Crystal  Symmetry  Case  Method  Remark  Bulk modulus [GPa]  measured
SnSiO4  P21  -  rigid-ion Morse (force field)  doubtful: it relaxed to a cell whose proportions differ from the given one's by over 8%  23  -
fluorite-type cobalt disilicide  -  -  vdW-DF-cx  -  188  CoSi2 (Fm-3m): bulk modulus = 158 GPa (298 K, 660 Å film on Si(100), from fitted C11 and C12, Brillouin scattering)
rock-salt HfN  Fm-3m  -  TPSS  -  280  bulk modulus = 260 GPa
PbSiGe2  P3m1, no. 156  -  PET-OMAD-S (machine-learned potential)  -  54  -
Tl2Te5  I4/m, no. 87  -  PBE  -  12  -
ordered PbS0.5Se0.25Te0.25  Pm, no. 6  -  optB88-vdW  -  32  -
Ca2MnVO6  P4/mmm, no. 123  -  PET-OMat-S (machine-learned potential)  -  155  -
PbSnS2  P4/mmm, no. 123  -  PW91  -  56  -
SbInSe2Te  R3m, no. 160  -  SevenNet-0+D3(BJ) (machine-learned potential)  -  42  -
In2AlNAs2  P3m1, no. 156  -  PET-MAD-S 1.6 (machine-learned potential)  -  75  -
ordered Sc0.6In0.4N  R-3m, no. 166  -  PET-OMAD-S+D3(BJ) (machine-learned potential)  -  199  -
CrMnAs2  Pnnm, no. 58  -  SevenNet-l3i5 (machine-learned potential)  -  87  -
ordered BaZr0.5Ti0.5O3  Fm-3m, no. 225  -  rigid-ion Morse (force field)  -  170  -
Sr2TiBiO6  P4/mmm, no. 123  -  SevenNet-0 (machine-learned potential)  -  125  -
HfMoC2  P4/mmm, no. 123  -  PET-MAD-S 1.6 (machine-learned potential)  -  267  -
CaAl2HfO6  P4/mmm, no. 123  -  MACE-MPA-0 (machine-learned potential)  -  190  -
Ga2GeSiO7  Cm, no. 8  -  PBE  -  133  -
ZrSi2C3  P3m1, no. 156  -  PET-MAD-S 1.6 (machine-learned potential)  -  174  -
Mg3STe2  P-3m1, no. 164  -  MACE-MPA-0 (machine-learned potential)  -  50  -
W3Mo3Co7  R3m, no. 160  -  MACE-MPA-0 (machine-learned potential)  -  245  -
layered hexagonal AlN  P63/mmc  at 10 GPa  MACE-MPA-0+D3(BJ) (machine-learned potential)  -  270  AlN (P63mc) at ambient pressure: bulk modulus = 211 GPa
ordered Ta0.5Nb0.5O2  Cmmm, no. 65  -  SevenNet-l3i5 (machine-learned potential)  -  221  -
ordered HgSe0.2Te0.8  Imm2, no. 44  -  Stillinger-Weber (force field)  -  44  -
PdAu2In3  Cmmm, no. 65  -  PET-OMAD-S (machine-learned potential)  doubtful: it relaxed to a cell whose proportions differ from the given one's by over 8%  72  -